Computed values

V3Fe3Co2 intermetallic (space group P-4m2, no. 115) (+1% (001) biaxial strain) was studied in GGA-PBEsol, where its unit-cell parameter a equals 4.051 Å, its lattice parameter c equals 5.585 Å, its volumetric mass density equals 7.940 g/cm3, its mean NN distance equals 2.439 Å, its shortest Fe–neighbor distance in the first coordination shell equals 2.429 Å and its longest center-to-vertex distance in the Fe coordination polyhedron equals 2.471 Å.
Within GGA-PBEsol, SrCoNO2 (space group P4/mmm, no. 123) is found to have a unit-cell parameter a of 3.995 Å, a lattice parameter c of 3.433 Å, a volumetric mass density of 5.834 g/cm3, a mean NN distance of 2.013 Å, a shortest Co–neighbor distance in the first coordination shell of 1.717 Å and a longest center-to-vertex distance in the Co coordination polyhedron of 1.717 Å.
Within GGA-PBE, Ta2NbCN2 (space group Imm2) (+2% biaxial strain in the (001) plane) is found to have a unit-cell parameter a of 5.988 Å, a cell parameter along the b axis of 9.416 Å, a lattice parameter c of 5.148 Å, a volumetric mass density of 11.32 g/cm3, a mean NN distance of 2.108 Å and a shortest C–neighbor distance in the first coordination shell of 2.081 Å.
Within PBE+U, silver thallium chromium oxide (AgTlCrO3) (space group Pnma, no. 62) is found to have a unit-cell parameter a of 11.23 Å, a cell parameter along the b axis of 3.124 Å and a lattice parameter c of 9.755 Å.
Within GGA-PBEsol, lanthanum titanium ruthenium oxide (La2TiRuO6) (space group P4/mmm, no. 123) is found to have a unit-cell parameter a of 3.946 Å, a lattice parameter c of 7.720 Å, a volumetric mass density of 7.222 g/cm3 and a mean NN distance of 2.091 Å.
A two-dimensional (2D) nanosheet of BiSbSeTe2 was studied in GGA-PBE, where its unit-cell parameter a equals 4.277 Å, its mean NN distance equals 3.033 Å, its thickness d from the bottommost to the topmost atom equals 7.191 Å, its shortest Se–neighbor distance in the first coordination shell equals 3.048 Å and its longest center-to-vertex distance in the Se coordination polyhedron equals 3.113 Å.
WSiC2 (space group I-42d, no. 122) (-2% (001) biaxial strain) was studied in GGA-PBEsol, where its unit-cell parameter a equals 4.531 Å, its lattice parameter c equals 8.890 Å, its volumetric mass density equals 8.586 g/cm3, its mean NN distance equals 1.916 Å, its shortest Si–neighbor distance in the first coordination shell equals 1.880 Å and its longest center-to-vertex distance in the Si coordination polyhedron equals 1.880 Å.
Within GGA-PBEsol, scandium aluminum nitride (ScAlN2) (space group P-3m1, no. 164) is found to have a unit-cell parameter a of 3.021 Å, a lattice parameter c of 14.81 Å, a volumetric mass density of 4.253 g/cm3, a mean NN distance of 2.126 Å, a shortest N–neighbor distance in the first coordination shell of 2.074 Å and a longest center-to-vertex distance in the N coordination polyhedron of 2.189 Å.
Within r²SCAN, zirconium niobium nitride (ZrNb2N3) (space group Immm, no. 71) (+1% (001) biaxial strain) is found to have a unit-cell parameter a of 3.183 Å, a cell parameter along the b axis of 4.484 Å, a lattice parameter c of 9.534 Å, a volumetric mass density of 7.786 g/cm3, a mean NN distance of 2.212 Å and a shortest Zr–neighbor distance in the first coordination shell of 2.215 Å.
Within GGA-PBE, Ga6P5As (space group Pmm2, no. 25) (+0.8% (100) biaxial strain) is found to have a unit-cell parameter a of 3.908 Å, a cell parameter along the b axis of 11.86 Å, a lattice parameter c of 5.579 Å, a volumetric mass density of 4.163 g/cm3, a mean NN distance of 2.400 Å and a shortest P–neighbor distance in the first coordination shell of 2.391 Å.
Within GGA-PBE, TaRuN2 (space group P-6) (at 6 GPa) is found to have a unit-cell parameter a of 5.132 Å, a lattice parameter c of 5.737 Å, a volumetric mass density of 11.80 g/cm3, a mean NN distance of 2.029 Å, a shortest Ta–neighbor distance in the first coordination shell of 2.134 Å and a longest center-to-vertex distance in the Ta coordination polyhedron of 2.159 Å.
CsAu3NI (space group P3m1) was studied in GGA-PBEsol, where its unit-cell parameter a equals 5.674 Å, its lattice parameter c equals 6.724 Å, its volumetric mass density equals 7.658 g/cm3 and its mean NN distance equals 2.407 Å.
Mg2AuCu3 intermetallic (space group R-3m, no. 166) (-0.75% (0001) biaxial strain) was studied in GGA-PBE, where its unit-cell parameter a equals 4.961 Å, its lattice parameter c equals 13.14 Å, its volumetric mass density equals 7.757 g/cm3, its mean NN distance equals 2.652 Å, its shortest Au–neighbor distance in the first coordination shell equals 2.617 Å and its longest center-to-vertex distance in the Au coordination polyhedron equals 2.926 Å.
Within GGA-PBEsol, LaLuAl2O6 (space group Fm-3m) is found to have a unit-cell parameter a of 7.435 Å, a volumetric mass density of 7.497 g/cm3 and a mean NN distance of 2.013 Å.
Within GGA-PBEsol, a two-dimensional (2D) nanosheet of NbMoSe2Te2 is found to have a unit-cell parameter a of 3.320 Å, a cell parameter along the b axis of 6.221 Å, a mean NN distance of 2.617 Å, a thickness d from the bottommost to the topmost atom of 3.959 Å, a shortest Se–neighbor distance in the first coordination shell of 2.525 Å and a longest center-to-vertex distance in the Se coordination polyhedron of 2.620 Å.
Cd2AsPTe6 (space group Cm, no. 8) (-1.5% uniaxial strain parallel to [010]) was studied in PBE+D3(BJ), where its unit-cell parameter a equals 7.047 Å, its cell parameter along the b axis equals 11.97 Å, its lattice parameter c equals 7.537 Å, its volumetric mass density equals 6.013 g/cm3, its mean NN distance equals 2.592 Å and its shortest Te–neighbor distance in the first coordination shell equals 2.456 Å.
vanadium nickel silicide (V4Ni4Si7) (space group I4/mmm, no. 139) was studied in GGA-PBE, where its unit-cell parameter a equals 12.33 Å and its lattice parameter c equals 4.846 Å.
tin germanide (SnGe3) (space group R3m, no. 160) (+1% uniaxial strain parallel to [0001]) was studied in GGA-PBEsol, where its unit-cell parameter a equals 4.166 Å, its lattice parameter c equals 20.70 Å, its volumetric mass density equals 5.390 g/cm3, its mean NN distance equals 2.518 Å, its shortest Sn–neighbor distance in the first coordination shell equals 2.599 Å and its longest center-to-vertex distance in the Sn coordination polyhedron equals 2.661 Å.
Nb3AsP2 (space group Cm, no. 8) (Cm ordered phase, 25% dissimilar pairs) was studied in GGA-PBEsol, where its unit-cell parameter a equals 11.87 Å, its cell parameter along the b axis equals 3.356 Å, its lattice parameter c equals 10.09 Å, its volumetric mass density equals 7.161 g/cm3, its mean NN distance equals 2.528 Å and its angle between the a and c axes of the conventional cell equals 106.4 degrees.
GaB7N8 (space group Imm2) (at 1.5 GPa) was studied in r2SCAN+D3(BJ), where its unit-cell parameter a equals 2.574 Å, its cell parameter along the b axis equals 25.66 Å, its lattice parameter c equals 4.540 Å, its volumetric mass density equals 2.852 g/cm3, its mean NN distance equals 1.474 Å and its shortest Ga–neighbor distance in the first coordination shell equals 1.642 Å.
scandium indium nitride (Sc3In2N5) (space group I4/mmm, no. 139) (-2% (001) biaxial strain) was studied in GGA-PBEsol, where its unit-cell parameter a equals 3.149 Å, its lattice parameter c equals 23.15 Å, its volumetric mass density equals 6.286 g/cm3, its mean NN distance equals 2.221 Å, its shortest Sc–neighbor distance in the first coordination shell equals 2.209 Å and its longest center-to-vertex distance in the Sc coordination polyhedron equals 2.332 Å.
Within GGA-PBEsol, indium gallium phosphide (InGaP2) (space group Cm, no. 8) (under an applied pressure of 1.5 GPa) is found to have a unit-cell parameter a of 6.870 Å, a cell parameter along the b axis of 11.94 Å, a lattice parameter c of 6.857 Å, a volumetric mass density of 4.619 g/cm3, a mean NN distance of 2.384 Å and a shortest Ga–neighbor distance in the first coordination shell of 2.321 Å.
Within GGA-PBE, niobium zirconium titanium oxide (NbZrTiO6) (space group P3m1, no. 156) is found to have a unit-cell parameter a of 3.557 Å, a lattice parameter c of 8.541 Å, a volumetric mass density of 5.819 g/cm3 and a mean NN distance of 2.110 Å.
strontium ruthenium tin oxide (Sr2RuSnO6) (space group P4/mmm, no. 123) was studied in GGA-PBE, where its unit-cell parameter a equals 4.013 Å, its lattice parameter c equals 8.182 Å, its volumetric mass density equals 6.189 g/cm3 and its mean NN distance equals 2.169 Å.
Within GGA-PBEsol, AgLaNCl (space group R3m, no. 160) (+2% (0001) biaxial strain) is found to have a unit-cell parameter a of 3.906 Å, a lattice parameter c of 18.26 Å, a volumetric mass density of 6.118 g/cm3, a mean NN distance of 2.604 Å, a shortest Cl–neighbor distance in the first coordination shell of 3.012 Å and a longest center-to-vertex distance in the Cl coordination polyhedron of 3.025 Å.
MnFeO3 (space group R3c) (at 3 GPa) was studied in GGA-PBEsol, where its unit-cell parameter a equals 4.926 Å, its lattice parameter c equals 13.34 Å, its volumetric mass density equals 5.644 g/cm3, its mean NN distance equals 1.907 Å, its shortest O–neighbor distance in the first coordination shell equals 1.895 Å and its longest center-to-vertex distance in the O coordination polyhedron equals 2.103 Å. In experiments on MnFeO3 (bixbyite, Ia-3) at ambient pressure, the density is 5.032 g/cm³ (X-ray).
Lu4NiCd intermetallic (space group F-43m, no. 216) was studied in GGA-PBE, where its unit-cell parameter a equals 13.20 Å. In the lab, it shows a = 13.219 Å (Guinier powder X-ray diffraction).
Within GGA-PBE, hafnium tantalum silicide (HfTa2Si6) (space group C222, no. 21) is found to have a unit-cell parameter a of 4.869 Å, a cell parameter along the b axis of 8.374 Å, a lattice parameter c of 6.677 Å, a volumetric mass density of 8.648 g/cm3, a mean NN distance of 2.604 Å and a shortest Si–neighbor distance in the first coordination shell of 2.576 Å.
antifluorite potassium hexabromoosmate was studied in GGA-PBEsol, where its unit-cell parameter a equals 10.21 Å, its volumetric mass density equals 4.672 g/cm3 and its mean NN distance equals 2.725 Å. Measurements on K2OsBr6 (Fm-3m) find a = 10.3 Å (K2PtCl6 type).
Within GGA-PBEsol, cadmium mercury telluride (CdHg2Te3) (space group C2, no. 5) (-0.75% uniaxial strain parallel to [100]) is found to have a unit-cell parameter a of 7.733 Å, a cell parameter along the b axis of 4.542 Å, a lattice parameter c of 10.24 Å, a volumetric mass density of 8.281 g/cm3, a mean NN distance of 2.746 Å and a shortest Cd–neighbor distance in the first coordination shell of 2.797 Å.
Within GGA-PBE, Rb2K4MnBi5 intermetallic (space group Pmmn, no. 59) is found to have a unit-cell parameter a of 5.649 Å, a cell parameter along the b axis of 15.88 Å and a lattice parameter c of 11.86 Å.
Within PBE+U, calcium nickel molybdenum oxide (Ca4Ni6MoO16) (space group Fmm2, no. 42) is found to have a unit-cell parameter a of 13.66 Å, a cell parameter along the b axis of 13.67 Å and a lattice parameter c of 9.678 Å.